DFT results

Au2 Bi1 K4 P1 in No. 38 was studied in DD-r2SCANH, where its computed minimum direct energy gap equals 1.868 eV.
Within HSE06+D3(BJ), C11H17NO3 in No. 1 (-0.75% uniaxial strain parallel to [001]) is found to have a computed minimum direct energy gap of 5.671 eV.
Within rVV10, C8H10N2O6 in No. 1 (at a pressure of 1.5 GPa) is found to have a computed minimum direct energy gap of 2.046 eV.
C31H19N3 in No. 9 (at a pressure of 4.5 GPa) was studied in RS-DDH, where its computed minimum direct energy gap equals 3.560 eV.
Within HSE06+D3, C18H10F6 in No. 2 (at a pressure of 4 GPa) is found to have a computed minimum direct energy gap of 1.723 eV.
A freestanding sheet of Bi1 Ge1 Sb1 Te4 was studied in r2SCAN meta-GGA, where its computed minimum direct energy gap equals 0.669 eV.
Experiment gives SiO2 (P42/mnm) an optical gap of 8.75 eV (single crystal, 290 K, optical absorption threshold). Within HSE06 hybrid DFT, moganite (SiO2) in No. 15 is found to have a computed minimum direct energy gap of 7.974 eV.
S2 Y1 in No. 12 was studied in WC, where its computed minimum direct energy gap equals 1.991 eV.
Within rSCAN, CsGeI2Br in Pmmm is found to have a computed minimum direct energy gap of 2.015 eV.
Within HSE06 hybrid DFT, Be1 Cd6 Te7 in No. 146 is found to have a computed minimum direct energy gap of 1.789 eV and a harmonic mean of the directional hole effective masses of 0.246 m_e.
O1 S1 Sb1 in No. 139 (lattice parameters set to BiSO values) was studied in HSE06 hybrid DFT, where its computed minimum direct energy gap equals 1.238 eV.
Measurements on unstrained SrTiO3 (cubic perovskite, Pm-3m) find a smallest direct gap of 3.77 eV (single crystal, 300 K, spectroscopic ellipsometry). Within GGA-PBEsol, cubic SrTiO3 (applied [001]–[110] shear of +1.5%) is found to have a computed minimum direct energy gap of 2.102 eV.
As measured, unstrained MgSiP2 (chalcopyrite, I-42d) has a band gap of 2.03 eV. chalcopyrite MgSiP2 (-4.5% uniaxial strain parallel to [110]) was studied in LAK, where its computed minimum direct energy gap equals 2.092 eV.
Within r2SCAN meta-GGA, HP3-SiS2 (at a pressure of 1.5 GPa) is found to have a computed minimum direct energy gap of 3.441 eV.
Within GGA-PBEsol, Li2 O8 Ti3 Zn1 in No. 198 is found to have a computed minimum direct energy gap of 3.243 eV.
Within DFT-LDA, CaCdMo2O8 in I-4 (on the lattice of SrCaMo2O8) is found to have a computed minimum direct energy gap of 2.472 eV.
Within GGA-PBEsol, a freestanding sheet of F1 I1 Pb1 (uniaxial strain of +2% in the sheet plane, transverse to the shortest primitive vector, no Poisson relaxation) is found to have a computed minimum direct energy gap of 2.627 eV.
C6 Fe1 P6 Si2 in No. 162 was studied in r2SCAN0, where its computed minimum direct energy gap equals 1.538 eV.
Within HSE06+D3, C18H4Cl4N4S4 in No. 2 (at a pressure of 2 GPa) is found to have a computed minimum direct energy gap of 1.939 eV and a harmonic mean of the directional hole effective masses of 1.004 m_e.
Within DFT-LDA, BiSH in P3m1 (on the lattice of BiSF) is found to have a computed minimum direct energy gap of 0.939 eV.
Within M06-2X, ordered Hf2Zr0.5Ti0.5N2O3 in No. 8 (at a pressure of 4 GPa) is found to have a computed minimum direct energy gap of 6.744 eV and a median energy of optical transitions of 12.01 eV.
Within r2SCAN+rVV10, YBrClI in P-1 (-0.5% uniaxial strain along [010]) is found to have a computed minimum direct energy gap of 2.951 eV.
H4 I4 Se1 Te3 Ti4 in No. 160 was studied in DFT-LDA, where its computed minimum direct energy gap equals 1.232 eV.
Measurements on Sb2SSe2 (alloy, Pnma) find a band gap of 1.25 eV (nanostructure, optical absorption). Within HSE06 hybrid DFT, Sb2SSe2 in P-3m1 is found to have a computed minimum direct energy gap of 0.328 eV.